{"formula": "B2 CsI", "case": "neutral I interstitial, cell size N_atoms = 32", "xc": "PBE+D3(BJ)", "remark": "doubtful", "total spin moment per cell [μB]": 1}
{"formula": "GeO₈SiSn₂", "sg": "Cmm2, No. 35", "case": "neutral Sn vacancy (site 1 of 2), 24-atom simulation cell, with respect to the elemental phases", "xc": "DFT-PBEsol", "E_f [eV]": 10.64}
{"formula": "Sb", "case": "(11-20) film, approximately 9 Å thick", "xc": "PW91", "work function Φ [eV]": 4.40}
{"formula": "HfPt₃Se₄Te₄", "sg": "P3m1, No. 156", "case": "sheet, thickness of 2 layers", "xc": "hybrid DFT (HSE06)", "computed smallest direct gap [eV]": 0.816}
{"formula": "hcp Re (112̄0)", "sg": "P6₃/mmc, No. 194", "case": "12.4 Å slab", "xc": "DFT-PBEsol", "D(E) averaged from about 0.2 eV below to about 0.2 eV above EF [states/eV per atom]": 0.846}
{"formula": "ordered MoS₀.₅Se₁.₅", "sg": "P3m1, No. 156", "case": "neutral Mo vacancy (next to 6 Se), cell size N_atoms = 24", "xc": "PBE+D3(BJ)", "avg. 1NN radial relaxation around the defect (+ outward, − inward) [Å]": -0.081, "largest displacement magnitude among host-lattice atoms [Å]": 0.089}
{"formula": "MnTe", "sg": "P63/mmc", "case": "(11-20) surface, 6.1 Å film", "experiment": "MnTe (P63mc): work function = 4.2 eV (film, UPS)", "xc": "DFT (LDA)", "work function Φ [eV]": 4.63}
{"formula": "In2SeS", "sg": "P-3m1", "case": "sheet, 2 layers", "xc": "PBEsol+D3", "E_vac − E_VBM [eV]": 5.98}
{"formula": "O₇Sc₂SiTi (010)", "sg": "Cm, No. 8", "case": "8.8 Å slab", "xc": "RPBE", "E_vac − E_VBM [eV]": 6.07}
{"formula": "MgP₂S₆Ti", "sg": "C2, No. 5", "case": "sheet, 1-layer", "xc": "hybrid DFT (HSE06)", "remark": "not the ground state", "net magnetic moment μ [μ_B/atom]": 0.20}
{"formula": "CdMgSSe (112̄0)", "sg": "P3m1, No. 156", "case": "4.2 Å slab", "xc": "HSE06@PBE", "computed energy gap [eV]": 3.72}
{"formula": "Co₂Ir (100)", "sg": "Immm, No. 71", "case": "3.9 Å slab", "xc": "SevenNet-l3i5 (machine-learned potential)", "surface energy σ [J m-2]": 2.96}
{"formula": "CoSiV (100)", "sg": "Pnma, No. 62", "case": "11.9 Å slab", "xc": "DFT-PBE", "avg. NN distance rNN [Å]": 2.338, "film thickness measured between the outermost atomic centers [Å]": 11.72, "shortest interatomic distance [Å]": 2.244}
{"formula": "BiO₂Rb (001)", "sg": "C2/c, No. 15", "case": "5.0 Å slab", "xc": "DFT-PBE", "electron affinity χ [eV]": 2.00}
{"formula": "ClK", "case": "(110) film, ≈9 Å thick, K → Rb substitution at the outermost K sites", "xc": "DFT-PBE", "computed energy gap [eV]": 4.28}
{"formula": "ordered In₀.₇₅Al₀.₂₅N (112̄0)", "sg": "P3m1, No. 156", "case": "5.1 Å slab", "xc": "DFT-PBE", "E_vac − E_VBM [eV]": 5.16}
{"formula": "ordered InTe₀.₅Se₀.₅", "sg": "R3m, No. 160", "case": "Zn-on-In substitution (next to 1 In and 3 Te), -4.5% biaxial strain in the (0001) plane (indexed on the ordered cell), 25% Zn doping", "xc": "PBE+D3(BJ)", "lattice parameter a [Å]": 3.995, "unit cell dimension c [Å]": 24.98, "mean distance between the dopant and its 4 nearest neighbours [Å]": 2.589, "lattice volume change on a per-atom basis [%]": -4.778}
{"formula": "ordered PtGe₀.₅Si₀.₅ (010)", "sg": "Pmc2₁, No. 26", "case": "6.1 Å slab", "xc": "DFT-PBE", "D(E) averaged from about 0.2 eV below to about 0.2 eV above EF [states/eV per atom]": 0.547}
{"formula": "HgTe (101̄0)", "sg": "P3₂21, No. 154", "case": "15.1 Å slab", "xc": "DFT (LDA)", "remark": "doubtful: it includes the strain energy of another functional's geometry", "surface energy σ [J m-2]": 0.56}
{"formula": "VW2Ge6", "sg": "C2/m", "xc": "DFT-PBEsol", "D(E) averaged from about 0.4 eV below to about 0.4 eV above EF [states/eV per atom]": 0.343}
{"formula": "Ta", "sg": "Im-3m", "case": "(111) surface, 10.4 Å film", "xc": "DFT-PBEsol", "avg. NN distance rNN [Å]": 2.725, "film thickness measured between the outermost atomic centers [Å]": 8.864, "shortest interatomic distance [Å]": 2.611}
{"formula": "AuCuTe", "sg": "Cmcm, No. 63", "xc": "DFT-PBEsol", "D(E) averaged from about 0.2 eV below to about 0.2 eV above EF [states/eV per atom]": 0.228}
{"formula": "SnGeSSe", "sg": "P21/m", "xc": "DFT (LDA)", "hole eff. mass (directional harmonic avg.) [m_e]": 0.274}
{"formula": "Al₄GaIn₇N₁₂", "sg": "P3m1, No. 156", "case": "neutral Al vacancy (site 1 of 2), cell size N_atoms = 24", "xc": "PBEsol+D3(BJ)", "total spin moment per cell [μB]": 2.958, "largest single-site spin moment (m_max) [μB]": 0.480}
{"formula": "MgO₆Sn₅", "sg": "Pm, No. 6", "case": "sheet, 1-layer", "xc": "DFT (LDA)", "remark": "doubtful: it includes the strain energy of another functional's geometry", "ΔHf [eV/atom]": -1.43}
{"formula": "BiInNi₃", "sg": "P6̄m2, No. 187", "case": "Cd-on-In substitution, on 1 of 6 sublattice sites", "xc": "PET-OMat-S (machine-learned potential)", "substitutional energy [eV]": 0.60}
{"formula": "FeMoP (100)", "sg": "Pnma, No. 62", "case": "11.7 Å slab", "xc": "DFT-PBEsol", "remark": "doubtful", "surface energy σ [J m-2]": 3.37}
{"formula": "InSe", "sg": "R3m, No. 160", "case": "sheet, thickness of 2 layers", "experiment": "InSe (layered, R3m): band gap = 1.25 eV (few layers, 300 K, photocurrent spectroscopy)", "xc": "PBEsol+D3", "computed energy gap [eV]": 0.99}
{"formula": "Ge₂N₄Sn", "sg": "P2₁/m, No. 11", "case": "Al-on-Ge substitution (site 2 of 2), on 1 of 8 sublattice sites", "xc": "DFT-PBEsol", "total spin moment per cell [μB]": 0.907, "largest single-site spin moment (m_max) [μB]": 0.165}
{"formula": "diamond cubic Si (001)", "case": "H-terminated 10.9 Å slab", "xc": "DFT-PBE", "E_vac − E_VBM [eV]": 5.02}
{"formula": "SnZnSeTe", "sg": "P3m1", "case": "Al substituting for Sn (3-fold site), 1 in 8", "xc": "PET-OMat-S (machine-learned potential)", "remark": "doubtful: it includes the strain energy of another functional's geometry", "substitutional energy [eV]": 0.00}
{"formula": "Ba₂HfO₁₂Sr₂Zr₃", "sg": "P1̄, No. 2", "xc": "DFT (r2SCAN)", "volume per atom [Å^3/atom]": 14.3}